According to LDA, MoRhCu2 (P4/mmm) has a cell volume per atom of 12.7 Å3/atom.

According to Stillinger-Weber (force field), HgZn4S5 (I-4) has a cell volume per atom of 20.8 Å3/atom.

At the SevenNet-0+D3(BJ) (machine-learned potential) level, BaSb2O4 (R-3m) shows a formation energy of -1.77 eV/atom.

According to r2SCAN+D3(BJ), Hf2SnSe4Te2 (C2/m) has a B0 of 28 GPa.

According to r2SCAN, Ba2LuPO6 (Fm-3m) has a cell volume per atom of 12.6 Å3/atom.

At the MS1 level, L21 ScCo2Sn shows an average DOS within approximately ±0.2 eV of the Fermi level of 0.746 states/eV per atom, an average band velocity magnitude at EF of 3.071 10⁵ m/s, a spin polarization near EF of -35.51 % and a maximum atom-resolved spin moment of 1.043 μ_B. Measurements on it find an ordered moment of 0.55 μB (for Co, magnetization at 5 K).

According to r2SCAN+rVV10, GST124 (R3m) (ε_biax = +2% in the (0001) plane) has a frequency of the lowest Γ-point optical mode (negative values denote imaginary frequencies) of 34.27 1/cm.

At the HSE06+BSE level, beryllium selenate (I-4) shows an Eb (lowest direct exciton) of 2.718 eV, an energy of the first bright exciton of 5.226 eV and a n_BSE(589 nm) of 1.720. When BeSeO4 (phase not stated) is measured, the refractive index is 1.542 (at 589 nm, only one index listed).

At the HSE06 level, MnGa2S2Se2 (P1) shows a maximum atom-resolved spin moment of 4.489 μ_B.

At the SevenNet-0 (machine-learned potential) level, Ca4Sn2SeS7 (Pm) shows a formation energy of -1.36 eV/atom.

At the r2SCAN+D3(BJ) level, Ti2ZrS4Se2 (P3m1) (cell parameters taken from Hf2ZrS4Se2) shows a frequency of the lowest Γ-point optical mode (negative values denote imaginary frequencies) of -59.69 1/cm.

At the HSE06 level, wurtzite cadmium selenide shows a frequency of the lowest Γ-point optical mode (negative values denote imaginary frequencies) of 36.79 1/cm.

According to r2SCAN, TaAg3 (P-6m2) has a phonon contribution to the basal-plane electrical resistivity at 300 K of 11.54 μΩ-cm, a c-axis electron-phonon resistivity at 300 K of 34.38 μΩ-cm, a total EPC strength λ of 0.511 and an electronic mean free path at T = 300 K of 9.621 nm.

At the MGGAC level, Sr4PoS3 (Pm-3m) shows a CBM effective mass of 0.40 m₀.

According to PET-OMat-S (machine-learned potential), Sn3Si6C (Imm2) (+3% equibiaxial strain in (001), other strain components zero) (remark: without LO-TO splitting) has a highest phonon wavenumber at q = 0 (without LO–TO splitting) of 436 1/cm.

At the r2SCAN level, FePtP (P4/nmm) shows an average DOS within approximately ±0.2 eV of the Fermi level of 0.697 states/eV per atom.